niobium monophosphide (NbP) (Fm-3m, cubic); DFT-LDA; cell volume per atom: 16 A^3/atom
zinc-blende CdTe (F-43m), +2.4% uniaxial strain along [001]; rSCAN; cell volume per atom: 35 A^3/atom [measured: unstrained CdTe (F-43m): volume 34.01 Å³/atom (diffraction)]
TaInSe2 (P-6m2, hexagonal); GGA-PBEsol; cell volume per atom: 23 A^3/atom
PtCrO2 (C2/m); r2SCAN meta-GGA; cell volume per atom: 11 A^3/atom
InGa2N3 (C222, orthorhombic); PET-OMat-S+D3(BJ) (machine-learned potential); cell volume per atom: 13 A^3/atom
LaYAl2O6 (R32, rhombohedral), +2% [0001] uniaxial strain; PET-MAD-S 1.6 (machine-learned potential); cell volume per atom: 11 A^3/atom
ZrRuN2 (P3m1, trigonal), at 10 GPa; r2SCAN meta-GGA; cell volume per atom: 11 A^3/atom
B5N2As3 (Imm2, orthorhombic), at 8 GPa; GFN1-xTB (tight binding); cell volume per atom: 10 A^3/atom
GeSi2N4 (Pm), at 4.5 GPa; PET-OMAD-S (machine-learned potential); cell volume per atom: 11 A^3/atom
TaWMo2Se8 (Cm, monoclinic), +1.5% [010] uniaxial strain; PBE+D3(BJ); cell volume per atom: 20 A^3/atom
α-quartz germanium oxide (P3221, trigonal); SevenNet-l3i5 (machine-learned potential); cell volume per atom: 14 A^3/atom [measured: volume 13.54 Å³/atom (298 K, diffraction)]
Na8InHg3Pb4 (P-6m2), +3% biaxial strain in the (0001) plane; PET-MAD-S 1.6 (machine-learned potential); cell volume per atom: 31 A^3/atom
In4NPAs2 (P-42m, tetragonal), at 0.5 GPa; GFN1-xTB (tight binding); cell volume per atom: 24 A^3/atom
ScTaO4 (P-4m2), at 3 GPa; GGA-PBEsol; cell volume per atom: 10 A^3/atom
tungsten(VI) chloride (WCl6) (Im-3m, cubic); rev-vdW-DF2; cell volume per atom: 35 A^3/atom [measured: WCl6 (R-3): volume 25.50 Å³/atom (diffraction)]
Co3Pd (C2/m), spins ferromagnetic; GGA-PBEsol; cell volume per atom: 12 A^3/atom
beta-germanium(IV) nitride; GGA-PBE; cell volume per atom: 13 A^3/atom
KLaZr2O6 (Pmm2, orthorhombic); MACE-MPA-0 (machine-learned potential); cell volume per atom: 15 A^3/atom
PtPdNi2Si2 (P3m1); DFT-LDA; cell volume per atom: 13 A^3/atom
LaSc2S4Br (P4/mmm, tetragonal); PET-MAD-S 1.6 (machine-learned potential); cell volume per atom: 30 A^3/atom
MnReS4 (P-1, triclinic), -0.75% [001] uniaxial strain; MACE-MPA-0+D3(BJ) (machine-learned potential); cell volume per atom: 17 A^3/atom
CdHgBe2S4 (P3m1, trigonal); GGA-PBEsol; cell volume per atom: 19 A^3/atom
ScFeGe (P-62m, hexagonal), +0.8% [0001] uniaxial strain; CHGNet 0.3.0 (machine-learned potential); cell volume per atom: 16 A^3/atom
In3La3TlGa2 (P-6, hexagonal); GGA-PBE; cell volume per atom: 27 A^3/atom